{"compound": "Al5PtCo2Cu2", "space_group": "C2/m", "method": "PET-OMat-S (machine-learned potential)", "formation energy [eV per atom]": -0.5}
{"compound": "Hg2Sn4S3Te3", "space_group": "Pm", "method": "r2SCAN", "remark": "doubtful: it includes the strain energy of another functional's geometry", "formation energy [eV per atom]": -0.3}
{"compound": "Pt3TiS8", "space_group": "C2/m", "method": "r2SCAN+rVV10", "formation energy [eV per atom]": -0.8}
{"compound": "PtCdBa", "space_group": "P4/nmm", "method": "PBEsol", "formation energy [eV per atom]": -0.5}
{"compound": "InGa2Ag3SeS5", "space_group": "P1", "method": "HSE06", "formation energy [eV per atom]": -0.6}
{"compound": "CsHBr2", "space_group": "I4/mcm", "method": "LDA", "formation energy [eV per atom]": -1.4}
{"compound": "IrGe", "space_group": "F-43m", "method": "vdW-DF2", "formation energy [eV per atom]": 0.0, "measured": "IrGe (Pnma): formation enthalpy -66.21 kJ/mol (direct synthesis calorimetry)"}
{"compound": "V4C2GaSn", "space_group": "P-6m2", "method": "SCAN+rVV10", "remark": "doubtful: it includes the strain energy of another functional's geometry", "formation energy [eV per atom]": -0.5}
{"compound": "Cd2Hg3Se5", "space_group": "R3m", "method": "PBEsol", "formation energy [eV per atom]": -0.3}
{"compound": "Zr3CdC2", "space_group": "P63/mmc", "method": "r2SCAN", "formation energy [eV per atom]": -0.8}
{"compound": "ordered Sr0.2Ca0.8Ag", "space_group": "P4/mmm", "method": "HSE06", "remark": "doubtful: it includes the strain energy of another functional's geometry", "formation energy [eV per atom]": -0.2}
{"compound": "CuPbF4", "space_group": "C2/m", "method": "HSE06", "remark": "doubtful: it includes the strain energy of another functional's geometry", "formation energy [eV per atom]": -2.1}
{"compound": "CdSn3Zn2O6", "space_group": "Cmm2", "method": "r2SCAN+D3(BJ)", "formation energy [eV per atom]": -1.2}
{"compound": "BiAgNa2S4", "space_group": "I-4", "method": "PBEsol", "remark": "doubtful: it relaxed to a cell whose proportions differ from the given one's by over 8%", "formation energy [eV per atom]": -0.4}
{"compound": "Au2Ga", "space_group": "Fm-3m", "method": "PBEsol", "formation energy [eV per atom]": -0.1}
{"compound": "PbTi2N", "space_group": "R-3m", "method": "r2SCAN", "formation energy [eV per atom]": -1.0}